Simulation summary

According to SCAN, B2 AgMg (Pm-3m) (under an applied pressure of 16 GPa) has a V/N of 15 A^3/atom. Measurements on AgMg (Pm-3m) at ambient pressure find a volume of 16.85 Å³/atom (diffraction).
According to r2SCAN, the scandium bismuth aluminum oxide ScBiAl2O6 (P4/mmm) has a formation energy per atom of -2.7 eV atom⁻¹.